Calculated properties

GGA-PBEsol predicts that a (100) film of NiGe (about 8 Å thick, with Al for the outermost Ge) has an electron work function of 4.27 eV. r²SCAN gives a monoclinic ordered Sc<sub>0.8</sub>In<sub>0.2</sub>N(100) slab (C2/m) (4.6 Å thin film) an electron work function of 3.73 eV. GGA-PBE gives the (0001) surface of D019 MgCd3 (P63/mmc) (7.6 Å film) an electron work function of 4.01 eV. GGA-PBEsol predicts that a tetragonal tantalum tetratelluride(110) slab (P4/mcc) (14.1 Å thin film) has an electron work function of 3.98 eV. WC gives a triclinic Fe<sub>2</sub>SbAsS<sub>2</sub>(010) slab (P-1) (10.8 Å thin film) (remark: doubtful) an electron work function of 4.48 eV. r²SCAN predicts that a film, in (010) orientation, of iron monoboride (around 7 angstroms thick, outermost iron swapped out for manganese) (remark: doubtful) has an electron work function of 4.63 eV. r²SCAN gives a B20 AlPt(001) slab (7.4 Å thin film) an electron work function of 4.59 eV. GGA-PBEsol gives a rhombohedral CoFe<sub>4</sub>(10-11) slab (R-3m) (8.3 Å thin film) (remark: doubtful) an electron work function of 4.70 eV. GGA-PBE gives a film, in (001) orientation, of ordered Hf<sub>0.5</sub>Zr<sub>0.5</sub>O<sub>2</sub> (approximately 7 Å in thickness, {100}-oriented in the parent tetragonal frame, selenium in place of the outermost oxygen) (remark: doubtful) an electron work function of 3.91 eV. optB88-vdW predicts that an orthorhombic ordered NbAs<sub>0.5</sub>P<sub>0.5</sub>(100) slab (Imm2) (10.0 Å thin film) has an electron work function of 4.84 eV. BLYP gives the (100) surface of GaAl (Cmmm) (18.2 Å film) an electron work function of 3.62 eV. DFT-LDA predicts that the (111) surface of Mg3Lu (Pm-3m) (7.8 Å film) has an electron work function of 3.78 eV. HSEsol predicts that an orthorhombic indium(II) selenide(010) slab (Pnnm) (5.6 Å thin film) has an electron work function of 4.83 eV. In the lab, InSe (R3m) shows a work function of 4.5 eV ((001) face, XPS secondary-electron cutoff). GGA-PBEsol gives a (111)-oriented surface of geversite (platinum diantimonide) (7.5 Å thin film) (remark: doubtful: the cell's symmetry or starting geometry may have kept it from a lower structure) an electron work function of 4.60 eV. AM05 predicts that an orthorhombic CrCTe(100) slab (Pmn2<sub>1</sub>) (5.1 Å thin film) has an electron work function of 4.28 eV. WC gives a B2 MnNi(110) slab (8.1 Å thin film) an electron work function of 4.50 eV.